Computed values

Q: What does r2SCAN+rVV10 give for CaPbTe₂ in P4/mmm?
A: The total magnetic moment per atom is 0.0 μB/atom.

Q: What does r2SCAN+rVV10 give for La₃BiO in Pm3̄m?
A: The total magnetic moment per atom is 0.0 μB/atom.

Task: estimate the DFT (r2SCAN) result for MnGaGe in P4/nmm.
Answer: total magnetic moment per atom 0.0 μB/atom
When it is measured, the saturation moment per atom is 0.5533 μB (4.2 K, saturation magnetization).

Q: What does DFT (r2SCAN) give for Ti₄O₃N in Pm3̄m?
A: The total magnetic moment per atom is 0.0 μB/atom.